ErRu2Si2 (I4/mmm): theory against experiment

### Volume
| source | value | notes |
|---|---|---|
| r²SCAN | 16.29 Å³/atom | calculated |
| GGA-PBEsol | 16.24 Å³/atom | calculated |
| CHGNet 0.3.0 (machine-learned potential) | 16.53 Å³/atom | calculated |
| expt. | 15.91 Å³/atom | diffraction |

### Lattice constant c
| source | value | notes |
|---|---|---|
| GGA-PBEsol | 9.492 Å | calculated |
| expt. | 9.813 Å | diffraction |

### Lattice constant a
| source | value | notes |
|---|---|---|
| GGA-PBEsol | 4.137 Å | calculated |
| expt. | 4.026 Å | diffraction |